[PBE] RbMnBr₃ in P6₃/mmc, magnetic ordering: ferromagnetic: net magnetization = 1.0 μ_B/atom
[rev-vdW-DF2] W₂SSeTe₂ in P3m1, at p = 2 GPa: average volume per atom = 21 Å3/atom
[HSE06@PBE] InGaAl₄N₆ in P3m1, (112̄0) biaxial strain, ε = +0.8%: calculated Eg (direct) = 2.497 eV
[PBE] La₈N₄Te₃Se₃ in Pm (remark: doubtful: it includes the strain energy of another functional's geometry): ΔEf = -1.7 eV per atom
[r²SCAN] Bi₂SbFe₃O₉ in C2/m: net magnetization = 0.0 μ_B/atom
[SevenNet-l3i5 (machine-learned potential)] IrCuAl₅ in Cm: frequency of the lowest Γ-point optical mode (negative values denote imaginary frequencies) = 93.84 cm-1
[EDIP (force field)] β-SiC, uniaxial ε_[001] = +2.4%, ε⊥ = 0 (remark: without LO-TO splitting): top zone-centre optical mode = 1095 cm-1 [measured: unstrained SiC (3C (zinc blende), F-43m): highest zone-centre phonon 797.5 cm⁻¹ (292 K, FTIR reflectance)]
[MACE-MPA-0+D3(BJ) (machine-learned potential)] Ba2SrTi3O9 in Cmmm, -2.25% uniaxial strain along [001]: average volume per atom = 12 Å3/atom
[PET-OMAD-S (machine-learned potential)] MoReS₄, sheet, strained +0.8% along both in-plane axes: frequency of the lowest Γ-point optical mode (negative values denote imaginary frequencies) = 98.63 cm-1
[PBEsol] BaIn2 in P4/nmm, -1.5% uniaxial strain along [110]: strain-induced change in total energy = 1.014 meV atom⁻¹
[PBEsol] BaSrTi2O6 in I4mm, +1% uniaxial strain along [100]: average volume per atom = 12 Å3/atom
[LDA] ZrTiNbN₃ in I4mm, (001) biaxial strain, ε = -1%: density of electronic states g(E) within roughly 0.2 eV on either side of the Fermi level = 0.421 states/eV per atom
[PBE] TiSi₅N₈ in I4̄ (remark: doubtful): me* = 3.68 m_0
[r²SCAN] Mo₂Ru₂CP₃ in P3m1: mass density = 7.854 g/cm^3, mean nearest-neighbour distance = 2.335 Å, a-axis length = 3.218 Å, length of lattice vector c = 11.77 Å, average first-shell bond length around the P site = 2.370 Å
[PBE] Bi₂WO₆ in Cmce (remark: doubtful: it includes the strain energy of another functional's geometry): ΔEf = -1.7 eV per atom [measured: Bi2WO6 (Pca21): formation enthalpy -1441 kJ/mol (oxide-melt solution calorimetry)]
[r²SCAN] MgCdSSe in P3m1, under biaxial strain of -2.4% in the (101̄0) plane, other dimensions fixed (remark: without LO-TO splitting): top zone-centre optical mode = 337 cm-1
[SevenNet-0 (machine-learned potential)] Ga₃Al₂P₅ in Cm: average volume per atom = 21 Å3/atom
[SCAN] AlB₂N₃ in C2/m, at p = 1.5 GPa: calculated band gap Eg = 3.2 eV
[r²SCAN] AuCu₃Sn₄ in C2, (001) biaxial strain, ε = -1%: calculated band gap Eg = 0.0 eV
[LDA] GeReS2Se2 in P3m1, on the lattice of PdReS2Se2: density of electronic states g(E) within roughly 0.2 eV on either side of the Fermi level = 0.654 states/eV per atom, DOS spin polarization near EF = 26.51 %, highest spin moment of any atom = 0.454 μB
[HSE06] ScBiSe₂Te in R3m: calculated band gap Eg = 1.2 eV
[PBEsol] orthorhombic Mo₂C, at p = 7.5 GPa: average volume per atom = 12 Å3/atom
[PBE] MgZn₃O₄ in P3m1, under biaxial strain of +3% in the (0001) plane, other dimensions fixed: me* = 0.19 m_0
[PBEsol] CdMg₃S₄ in P3m1: frequency of the lowest Γ-point optical mode (negative values denote imaginary frequencies) = 40.79 cm-1
[r²SCAN+D3(BJ)] YLuSe₂F₂ in R3̄m, (0001) biaxial strain, ε = -1.6%: direction-averaged hole mass mh (harmonic mean) = 0.418 m_0
[PBE] Ni₇Cu₆Ge₂ in Fd3̄m: net magnetization = 0.0 μ_B/atom
[LDA] Ti₂PtS₂Se₄ in P3m1, at the lattice parameters of Sn₂PtS₂Se₄ (remark: doubtful): density of electronic states g(E) within roughly 0.2 eV on either side of the Fermi level = 0.270 states/eV per atom
[optB88-vdW] AgLiTcCl₆ in R3: average volume per atom = 22 Å3/atom
[PW91] InTe in P6₃/mmc: density of electronic states g(E) within roughly 0.2 eV on either side of the Fermi level = 0.319 states/eV per atom, Fermi-surface average of vF = 8.236 10⁵ m/s
[r²SCAN] fcc Th, fcc (A1) input geometry: density of electronic states g(E) within roughly 0.2 eV on either side of the Fermi level = 1.238 states/eV per atom, Fermi-surface average of vF = 6.680 10⁵ m/s, GH = 37.81 GPa, Young's modulus (Voigt–Reuss–Hill average) = 91.02 GPa, elastic constant C11 = 78.76 GPa, elastic constant C12 = 37.39 GPa [measured: shear modulus 27.6 GPa, Young's modulus 68.9 GPa (polycrystal, 298 K, annealed, average value), C11 75.3 GPa (single crystal, 300 K, ultrasonic resonance and pulse-echo), C12 48.9 GPa (single crystal, 298 K, adiabatic)]
[PBE+D3(BJ)] VBrCl in Cm, at p = 1 GPa (remark: doubtful: differences from other cells or methods may come from unequal k-meshes, smearings or other settings): highest spin moment of any atom = 2.301 μB
[r²SCAN] SrSnS₂ in P2₁/c: average volume per atom = 27 Å3/atom